Computed values

Ca2Ti3O8 (C2/m); G₀W₀@r²SCAN; calculated minimum direct gap minus fundamental gap from G0W0, excluding exciton binding: 0.18 eV
NiTi$_2$ (Cmmm); r2SCAN; V/N: 14.3 A^3/atom; vs measured: NiTi2 (Fd-3m): volume = 15.11 Å³/atom (diffraction)
Ta$_3$Zr$_2$B$_3$N$_2$ (Cmcm); PBE; V/N: 11.7 A^3/atom
AuNa$_2$CsTe$_2$ (I4/mmm); r2SCAN; magnetic moment: 0.00 μ_B/atom
Li2FeInO4 (I-4m2); r²SCAN+U; maximum atomic magnetic moment μ$_{max}$: 3.96 μB; saturation magnetic polarisation J$_s$: 0.00 T; lowest energy among non-FM spin configurations, referenced to FM: -174 meV per magnetic atom
TaOs2 (Pnma); PBE; mass per unit volume: 19.94 g/cm3; energy above the convex hull of competing phases: 1 meV/atom; cohesive energy (E$_{coh}$): 8.50 eV/atom; D(E$_F$): 0.67 per eV per atom
Sn$_2$Sb$_2$Te$_5$ (P$\bar{3}$m1), gap: HSE06, wavelength: 589, thickness: 500; r²SCAN+rVV10 with independent particles and HSE06's gap, at long wavelengths; independent-particle refractive index in the long-wavelength limit: 6.75; Δn(ω→0) in the IPA: 0.482
GaRhCoMn (F$\bar{4}$3m); r2SCAN; formation enthalpy: -0.44 eV/atom
SrGeF$_6$ (R$\bar{3}$m); HSE06; V/N: 12.7 A^3/atom
SnIn$_4$TeBr$_4$ (Imm2); HSEsol; calculated E$_g$^dir: 1.02 eV; mass per unit volume: 5.47 g/cm3; energy above the convex hull of competing phases: 36 meV/atom
MnSb$_2$ (I2$_1$2$_1$2$_1$); a test of r²SCAN+rVV10's magnetic order (no splitting calculated); mean AM spin splitting at the HSE06 level: 0.000 eV
In$_2$Pt$_3$Eu (P6/mmm); PBE; formation enthalpy: -0.65 eV/atom